Computed values

Compound & Space group & Method & Result & measured \\
\hline
NaMg2Ta3O10 & P4/mmm & DFT-r2SCAN & volume 13.8 Å³/atom & - \\
TiNb$_{7}$ & P2/m & LAK & density of states within about 0.2 eV of the Fermi energy 1.355 states/eV per atom & - \\
cubic LaAlO3 & Pm-3m & PBE+D4 & volume 10.8 Å³/atom & volume = 11.11 Å³/atom (diffraction) \\
Fe$_{3}$Ni$_{5}$ & Pmm2 & DFT-r2SCAN & magnetization M 1.51 μB/atom & - \\